Simulation summary

[revTPSS] magnesium tin nitride (space group P3m1, #156), (11-20) surface, 8.6 Å thick film: computed lowest direct band-gap energy E_dir = 0.265 eV [observed: bulk MgSnN2 (alloy, Fm-3m): band gap 2.3 eV]
[PBE] TiAl (space group P-6m2), (11-20) surface, 5.8 Å film: computed band gap = 0.00 eV [observed: bulk TiAl (phase not stated): band gap 0 eV (metallic, no gap)]
[MACE-MPA-0 (machine-learned potential)] PbBiBa2O6 (space group C2/m, #12): polycrystalline shear wave velocity = 2.027 km/s, Debye temperature derived from elastic moduli = 264.9 K
[PW91] SnGe2SiO8 (space group Imm2, #44): hole effective mass (harmonic mean over directions) = 1.360 m₀
[HSE06@PBE] SnSi4C5 (space group P3m1, #156), germanium substitutional on silicon (site 4 of 4), 1 out of 16: computed largest Eg near the Fermi energy = 1.885 eV, computed HOMO-LUMO gap = 1.885 eV
[PBE] Ti3CN2 (space group P-3m1), Mo substituting for Ti (next to 6 N), 8.33% Mo: near-Fermi-level density of states (DOS, window half-width ≈ 0.4 eV) = 0.363 states/eV per atom
[PBE+D3(BJ)] AlB3N4, sheet: CBM depth below vacuum = 1.50 eV
[PBEsol] BAs, neutral As vacancy in a sheet, 32-atom cell (remark: doubtful): computed largest Eg near the Fermi energy = 0.310 eV
[LAK] Li3SbSe3 (space group R-3, #148): hole effective mass (harmonic mean over directions) = 0.976 m₀
[HSE06@PBE] Cd2SSe (space group P3m1), (11-20) surface, 6.3 Å film: valence band maximum below the vacuum level = 6.53 eV
[optB86b-vdW] ReMoP2I2 (space group Pmc21): near-Fermi-level density of states (DOS, window half-width ≈ 0.4 eV) = 0.548 states/eV per atom
[PBE] trigermanium tetranitride (space group P31c, #159), neutral nitrogen interstitial, 28 atoms per supercell: total magnetization of the cell = 1 Bohr magnetons, largest single-site spin moment (m_max) = 0.428 Bohr magnetons